Experimentally, LiCl (Fm-3m) has a density of 2.07 g/cm³ (theoretical density). Experimentally, LiCl (P63mc) has a = 3.852, c = 6.118 Å (film, 223 K, powder X-ray diffraction). PBEsol predicts that LiCl in P63mc has a volumetric mass density of 1.749 g/cc, an average distance from each atom to its closest neighbor of 2.355 Å, a lattice constant a of 3.881 Å, a lattice parameter c of 6.168 Å and a Cl-site bond length averaged over the 4 nearest neighbours of 2.356 Å. PBE predicts that RbI in Pm3̄m (with the lattice vectors of CsI) has a directional harmonic mean hole mass ⟨1/m_h*⟩⁻¹ of 1.114 mₑ. rSCAN predicts that willemite-II Si3N4 in I-43d (at 15 GPa) (remark: doubtful) has a directional harmonic mean hole mass ⟨1/m_h*⟩⁻¹ of 1.310 mₑ. r2SCAN gives Na₂HCl in R3̄m (biaxially strained by -0.8% in the (0001) plane) an average volume per atom of 18.1 Å³/atom. MACE-MPA-0 (machine-learned potential) gives Ba2HgAl2O6 in R-3m (remark: without LO-TO splitting) an ω_max(Γ) of 822 cm⁻¹. HSE06@PBE predicts that HfSiC₂ in P6₃mc (P3m1 atomic arrangement with 50% mixed pairs) has a calculated energy gap of 1.87 eV. RPBE predicts that MgCdSe2 in R3m has a lowest zone-center optical phonon frequency (negative if imaginary) of 51.18 cm⁻¹. PBE gives Sc₂InN₃ in Immm a formation enthalpy of -1.13 eV/atom. PBE gives PtCu2Ga2 in R3m a density of electronic states g(E) within roughly 0.2 eV on either side of the Fermi level of 0.422 states/eV per atom, a direction-averaged Drude plasma frequency of 6.349 eV, a Drude ħω_p (ab-plane component) of 6.915 eV, a c-axis Drude plasma frequency of 5.027 eV, a bulk resistivity × MFP, directional mean of 9.979 10⁻¹⁶ Ω m² and an ab-plane ρ × λ of 8.142 10⁻¹⁶ Ω m². SevenNet-0+D3(BJ) (machine-learned potential) gives Th₂N₂Se in I4/mmm a formation enthalpy of -2.00 eV/atom. PBEsol+D3(BJ) predicts that InAl₅N₆ in Cm (uniaxial strain ε = -1% along [100]) has an electron effective mass m* of 0.31 mₑ. RPBE predicts that AgZn₂Sn in F4̄3m has a formation enthalpy of 0.17 eV/atom. MACE-MPA-0 (machine-learned potential) gives MgCd₂CoO₄ in Cm a G_Hill of 23.30 GPa, a Young's modulus E in the Hill approximation of 64.92 GPa, a ν_H of 0.393, a longitudinal wave velocity of the polycrystalline aggregate of 4.987 km/s, a S-wave velocity of the polycrystalline material of 2.095 km/s and an elastic Debye temperature θ_D of 289.0 K. Experiment gives Na3OCl (Pm-3m) a volume of 18.18 Å³/atom (diffraction). LDA gives Na₃OCl in Pm3̄m an average volume per atom of 16.9 Å³/atom. rSCAN gives FePtNi6 in P4/mmm (+1% biaxial strain in the (110) plane) a density of electronic states g(E) within roughly 0.2 eV on either side of the Fermi level of 1.021 states/eV per atom, a spin polarization ratio near the Fermi energy of -68.28 % and a highest spin magnetic moment among all atomic sites of 3.106 Bohr magnetons. r2SCAN predicts that HfTi₇Si₇Ge in Pm (biaxially strained by +3% in the (001) plane) has a calculated energy gap of 0.00 eV.